Calculated properties

| Compound | Space group | System | Functional | Remark | Result | experiment |
|---|---|---|---|---|---|---|
| Tl2ReCl6 | Fm-3m | (111)-oriented surface, 11.2 Å thin film | r2SCAN | not the ground state | calculated energy gap 1.63 eV | - |
| TiSi7C8 | P3m1 | substitutional nitrogen impurity at the carbon site (site 4 of 8), doped with 12.5% nitrogen | TPSS | doubtful | M_tot per cell 0.111 μ_B; largest local magnetic moment (spin contribution) 0.073 μ_B | - |
| IrCo2Al | - | (110)-oriented film, thickness t ≈ 7 Å | PBEsol | - | a 3.703 angstrom; cell length b 6.891 angstrom; average nearest-neighbor distance 2.446 angstrom; thickness t measured between outermost atomic centres 5.888 angstrom | - |
| Au2Cu | I4/mmm | substitutional mercury impurity at the gold site, sublattice concentration 1/18 | OFR2 | - | electronic DOS in a window of about ±0.4 eV centered on the Fermi energy 0.281 states/eV per atom | - |
| Ag2Te3S | Cc | (010) surface, 18.1 Å film | PBEsol | - | WF 4.28 eV | - |
| Zr3Au3Cu2 | P-62m | (10-10)-oriented surface, 17.8 Å thin film | HSE06 | - | WF 4.35 eV | - |
| Sn2HgBi2 | P-1 | - | PBEsol | - | bulk modulus K 51 GPa | - |
| CsHg2GaSe4 | - | (001)-oriented film, approximately 9 Å thick, indexed in the ordered unit cell, with Cu on the outermost Hg sites | r2SCAN | - | largest local magnetic moment (spin contribution) 0.224 μ_B | - |
| Heusler ZrNi2Ga | - | (110)-oriented surface, 6.4 Å thin film | HSE06 | - | calculated energy gap 0.00 eV | bulk ZrNi2Ga (Fm-3m): band gap = 0 eV (a metal, no gap) |
| ZrWSi | - | (001) film, about 8 Å thick (on the ordered crystal's own axes), with Hf for the outermost Zr | r2SCAN | - | electronic DOS in a window of about ±0.2 eV centered on the Fermi energy 0.622 states/eV per atom | - |
| VRh3Ga2 | P4/mmm | substitutional indium impurity at the gallium site, sublattice concentration 1/8 | mBEEF | doubtful: it includes the strain energy of another functional's geometry | energy of substitution 1.19 eV | - |
| Hf3N4 | R-3m | - | HSE06 | - | calculated energy gap 2.03 eV | Hf3N4 (cubic (c-Hf3N4), I-43d): band gap = 1.8 eV |